{"compound": "Ba2Ag4HfZrO8", "space_group": "P-1", "method": "DFT (PBEsol)", "mass density [g/cm³]": 6.468, "⟨dNN⟩ [Å]": 2.102, "lattice constant a [Å]": 6.476, "b [Å]": 6.835, "cell length c [Å]": 7.534, "mean bond length at the Hf site for 6-fold coordination [Å]": 2.109}
{"compound": "L12 TiAl₃", "space_group": "Pm-3m", "method": "DFT (PBE)", "mass density [g/cm³]": 3.396, "⟨dNN⟩ [Å]": 2.813, "lattice constant a [Å]": 3.979, "mean bond length at the Al site for 12-fold coordination [Å]": 2.813, "mean bond length at the Ti site for 12-fold coordination [Å]": 2.813, "experiment": "a = 4.001 Å (metastable L1_2, AuCu3 type, made by mechanical alloying); TiAl3 (I4/mmm): density 3.4 g/cm³"}
{"compound": "CsKGe2I6", "space_group": "R3m", "method": "DFT (r2SCAN)", "mass density [g/cm³]": 4.024, "⟨dNN⟩ [Å]": 2.990, "lattice constant a [Å]": 8.366, "cell length c [Å]": 22.03, "mean bond length at the Cs site for 12-fold coordination [Å]": 4.294, "mean bond length at the K site for 12-fold coordination [Å]": 4.324}
{"compound": "Cd₂Al₄Se₅S₃", "space_group": "Cm", "method": "DFT (LDA)", "mass density [g/cm³]": 4.697, "⟨dNN⟩ [Å]": 2.471, "lattice constant a [Å]": 12.87, "b [Å]": 7.427, "cell length c [Å]": 7.458, "lattice angle β of the conventional cell [deg]": 125.2}
{"compound": "InGaAl₂P₃N", "space_group": "Pm", "method": "DFT (PBE)", "mass density [g/cm³]": 3.688, "⟨dNN⟩ [Å]": 2.185, "lattice constant a [Å]": 6.558, "b [Å]": 3.828, "cell length c [Å]": 6.583, "lattice angle β of the conventional cell [deg]": 109.8}
{"compound": "Nb₈CN₇", "space_group": "P-3m1", "method": "DFT (PBE)", "mass density [g/cm³]": 8.230, "⟨dNN⟩ [Å]": 2.209, "lattice constant a [Å]": 5.994, "cell length c [Å]": 5.533, "mean bond length at the N site for 6-fold coordination [Å]": 2.217, "mean bond length at the C site for 6-fold coordination [Å]": 2.206}
{"compound": "SnSiGeC", "space_group": "Pmm2", "method": "DFT (PBE)", "mass density [g/cm³]": 5.188, "⟨dNN⟩ [Å]": 2.128, "mean bond length at the Ge site for 4-fold coordination [Å]": 2.607, "mean bond length at the C site for 4-fold coordination [Å]": 2.092}
{"compound": "YFe2B2", "space_group": "I4/mmm", "method": "DFT (PBEsol)", "mass density [g/cm³]": 6.235, "⟨dNN⟩ [Å]": 2.171, "mean bond length at the Fe site for 4-fold coordination [Å]": 1.985}
{"compound": "Y2Sc6AlInN10", "space_group": "P1", "method": "DFT (LDA)", "mass density [g/cm³]": 5.285, "⟨dNN⟩ [Å]": 2.163, "lattice constant a [Å]": 5.481, "b [Å]": 6.370, "cell length c [Å]": 7.199, "mean bond length at the In site for 6-fold coordination [Å]": 2.306}
{"compound": "wolframite-type ScTaO₄", "space_group": "P2/c", "method": "DFT (PBEsol)", "mass density [g/cm³]": 6.946, "⟨dNN⟩ [Å]": 1.954, "lattice constant a [Å]": 4.797, "b [Å]": 5.671, "cell length c [Å]": 5.097, "lattice angle β of the conventional cell [deg]": 91.42}
{"compound": "In₆AlGaAs₄Sb₄", "space_group": "Pm", "method": "DFT (PBE)", "mass density [g/cm³]": 5.238, "⟨dNN⟩ [Å]": 2.667, "lattice constant a [Å]": 7.698, "b [Å]": 4.455, "cell length c [Å]": 14.77, "lattice angle β of the conventional cell [deg]": 100.1}
{"compound": "AlB₃Sb₄", "space_group": "P-43m", "method": "DFT (PBE)", "mass density [g/cm³]": 5.351, "⟨dNN⟩ [Å]": 2.375, "lattice constant a [Å]": 5.535, "mean bond length at the B site for 4-fold coordination [Å]": 2.351, "mean bond length at the Al site for 4-fold coordination [Å]": 2.547}
{"compound": "Cs2Pd2PtSe4", "space_group": "Fmmm", "method": "DFT (r2SCAN)", "mass density [g/cm³]": 6.146, "⟨dNN⟩ [Å]": 2.770, "lattice constant a [Å]": 6.524, "b [Å]": 11.38, "cell length c [Å]": 14.41, "mean bond length at the Pd site for 4-fold coordination [Å]": 2.481}
{"compound": "In₃GaN₂As₂", "space_group": "Pm", "method": "DFT (PBEsol)", "mass density [g/cm³]": 6.209, "⟨dNN⟩ [Å]": 2.229, "lattice constant a [Å]": 6.330, "b [Å]": 3.741, "cell length c [Å]": 6.687, "lattice angle β of the conventional cell [deg]": 90.94}
{"compound": "SeS", "space_group": "P4/mmm", "method": "DFT (LDA)", "mass density [g/cm³]": 4.927, "⟨dNN⟩ [Å]": 2.610, "mean bond length at the S site for 6-fold coordination [Å]": 2.656, "mean bond length at the Se site for 6-fold coordination [Å]": 2.656, "experiment": "SeS (phase not stated): density 3.2 g/cm³"}
{"compound": "Ru₃Ir", "space_group": "Pm-3m", "method": "DFT (PBE)", "mass density [g/cm³]": 14.73, "⟨dNN⟩ [Å]": 2.703, "lattice constant a [Å]": 3.823, "mean bond length at the Ir site for 12-fold coordination [Å]": 2.703, "mean bond length at the Ru site for 12-fold coordination [Å]": 2.703}
{"compound": "Zn₄CdS₄Se", "space_group": "Cm", "method": "DFT (r2SCAN)", "mass density [g/cm³]": 4.544, "⟨dNN⟩ [Å]": 2.362, "lattice constant a [Å]": 20.36, "b [Å]": 3.905, "cell length c [Å]": 5.551, "lattice angle β of the conventional cell [deg]": 105.7}
{"compound": "YSc₄AlN₆", "space_group": "C2/m", "method": "DFT (r2SCAN)", "mass density [g/cm³]": 4.549, "⟨dNN⟩ [Å]": 2.211, "lattice constant a [Å]": 16.58, "b [Å]": 3.191, "cell length c [Å]": 5.548, "lattice angle β of the conventional cell [deg]": 109.2}
{"compound": "InGa₃N₄", "space_group": "Pm-3m", "method": "DFT (PBEsol)", "mass density [g/cm³]": 7.613, "⟨dNN⟩ [Å]": 2.180, "lattice constant a [Å]": 4.360, "mean bond length at the Ga site for 6-fold coordination [Å]": 2.180, "mean bond length at the In site for 6-fold coordination [Å]": 2.180}
{"compound": "TlGaAl₂", "space_group": "P2/m", "method": "DFT (PBEsol)", "mass density [g/cm³]": 6.813, "mean bond length at the Ga site for 12-fold coordination [Å]": 3.053, "mean bond length at the Tl site for 12-fold coordination [Å]": 3.053}
{"compound": "Al₄In₂As₅P", "space_group": "Cm", "method": "DFT (PBE)", "mass density [g/cm³]": 4.145, "⟨dNN⟩ [Å]": 2.470, "lattice constant a [Å]": 7.152, "b [Å]": 12.35, "cell length c [Å]": 7.152, "lattice angle β of the conventional cell [deg]": 109.5}
{"compound": "ZrHf₂CN₂", "space_group": "C2", "method": "DFT (PBE)", "mass density [g/cm³]": 11.09, "⟨dNN⟩ [Å]": 2.277, "lattice constant a [Å]": 5.637, "b [Å]": 9.761, "cell length c [Å]": 5.640, "lattice angle β of the conventional cell [deg]": 109.6}
{"compound": "CaZn₃F₈", "space_group": "Pm-3m", "method": "DFT (r2SCAN)", "mass density [g/cm³]": 4.855, "⟨dNN⟩ [Å]": 2.195, "lattice constant a [Å]": 5.101, "mean bond length at the Ca site for 8-fold coordination [Å]": 2.276, "mean bond length at the Zn site for 8-fold coordination [Å]": 2.187}
{"compound": "SrCaTi2O6", "space_group": "I-42m", "method": "DFT (PBEsol)", "mass density [g/cm³]": 4.634, "⟨dNN⟩ [Å]": 2.059, "lattice constant a [Å]": 5.413, "cell length c [Å]": 7.814, "mean bond length at the Sr site for 12-fold coordination [Å]": 2.737, "mean bond length at the Ca site for 12-fold coordination [Å]": 2.730}
{"compound": "Sn₄Te₃S", "space_group": "Pm-3m", "method": "DFT (r2SCAN)", "mass density [g/cm³]": 6.048, "⟨dNN⟩ [Å]": 3.126, "lattice constant a [Å]": 6.251, "mean bond length at the Te site for 6-fold coordination [Å]": 3.126, "mean bond length at the S site for 6-fold coordination [Å]": 3.126}
{"compound": "TaWTi6C8", "space_group": "P2/m", "method": "DFT (PBEsol)", "mass density [g/cm³]": 7.712, "⟨dNN⟩ [Å]": 2.152, "lattice constant a [Å]": 5.291, "b [Å]": 3.052, "cell length c [Å]": 10.13, "lattice angle β of the conventional cell [deg]": 100.0}
{"compound": "CsTl3Sn2Cl12", "space_group": "P-4m2", "method": "DFT (r2SCAN)", "mass density [g/cm³]": 4.495, "⟨dNN⟩ [Å]": 2.695, "lattice constant a [Å]": 7.171, "cell length c [Å]": 10.12, "mean bond length at the Tl site for 12-fold coordination [Å]": 3.573, "mean bond length at the Cs site for 12-fold coordination [Å]": 3.620}
{"compound": "Bi4InGaSb2Te12", "space_group": "Pm", "method": "PBE+D3(BJ)", "mass density [g/cm³]": 7.333, "⟨dNN⟩ [Å]": 3.006, "lattice constant a [Å]": 7.433, "b [Å]": 4.291, "cell length c [Å]": 20.00, "lattice angle β of the conventional cell [deg]": 97.03}
{"compound": "Hf₂SiGeO₈", "space_group": "Immm", "method": "DFT (PBE)", "mass density [g/cm³]": 7.508, "⟨dNN⟩ [Å]": 1.886, "lattice constant a [Å]": 6.052, "b [Å]": 6.472, "cell length c [Å]": 6.615, "mean bond length at the Ge site for 6-fold coordination [Å]": 1.960}
{"compound": "corundum-type In₂S₃", "method": "DFT (PBEsol)", "mass density [g/cm³]": 4.926, "⟨dNN⟩ [Å]": 2.558, "lattice constant a [Å]": 6.574, "cell length c [Å]": 17.61, "mean bond length at the In site for 6-fold coordination [Å]": 2.626, "experiment": "a = 6.561, c = 17.57 Å (diffraction); In2S3 (I41/amd): density 4.63 g/cm³"}
{"compound": "La4AgHgCu2Sb8", "space_group": "I-42m", "method": "DFT (PBE)", "mass density [g/cm³]": 7.728, "⟨dNN⟩ [Å]": 3.026, "lattice constant a [Å]": 6.293, "cell length c [Å]": 21.32, "mean bond length at the Ag site for 12-fold coordination [Å]": 3.178, "mean bond length at the Hg site for 12-fold coordination [Å]": 3.188}
{"compound": "Li8S3O", "space_group": "Pm-3m", "method": "DFT (PBE)", "mass density [g/cm³]": 1.717, "⟨dNN⟩ [Å]": 2.262, "lattice constant a [Å]": 5.454, "mean bond length at the O site for 8-fold coordination [Å]": 2.211, "mean bond length at the S site for 8-fold coordination [Å]": 2.416}